F8SrY2 (C2/m, #12) by DFT-PBEsol -> formation energy -4.11 eV per atom
NbReS2Te2 (Imm2, #44) by DFT-PBEsol -> lowest optical-branch frequency at the BZ center (negative for an imaginary mode) 75.75 cm⁻¹
enargite (AsCu3S4), antimony-for-copper substitution (site 1 of 2), 1/12 substitution by DFT-r2SCAN -> calculated largest gap near E_F 0.275 eV, calculated E_LUMO − E_HOMO 0.275 eV [measured: undoped AsCu3S4 (Pmn21): band gap 1.24 eV]
Ga3GeLa3 (Imm2, #44), (010) face, slab thickness = 11.1 Å by DFT-r2SCAN -> surface formation energy 1.24 J/m²
Au4InSn2 (Pbam, #55), (010) face, slab thickness = 10.4 Å by DFT-HSE06 -> near-Fermi-level density of states (DOS, window half-width ≈ 0.2 eV) 0.290 states/eV per atom
hexagonal Gd2O3 (P-3m1) by DFT-r2SCAN -> total magnetic moment per cell 84 μ_B, largest on-site spin moment 6.906 μ_B
In2Sb2S3Te3 (Pm) by rev-vdW-DF2 -> formation energy -0.29 eV per atom
CoNb3 (Pm-3n, #223), iridium-for-cobalt substitution, 1/8 substitution by DFT-HSE06 -> substitution energy E_sub -2.62 eV
ScZrSnC (P-6m2) by DFT (LDA) -> near-Fermi-level density of states (DOS, window half-width ≈ 0.4 eV) 0.359 states/eV per atom
Bi2O4Sr (R-3m, #166), lead-for-bismuth substitution, 1/8 substitution by r²SCAN+D3(BJ) -> total magnetic moment per cell 1 μ_B, largest on-site spin moment 0.145 μ_B
InSeO3F (P21/m), As substituting for O (2-fold site), 1 in 12 by DFT-r2SCAN -> total magnetic moment per cell 1 μ_B, largest on-site spin moment 0.433 μ_B
Al2BaZn (R-3m, #166) by DFT-r2SCAN -> formation energy -0.21 eV per atom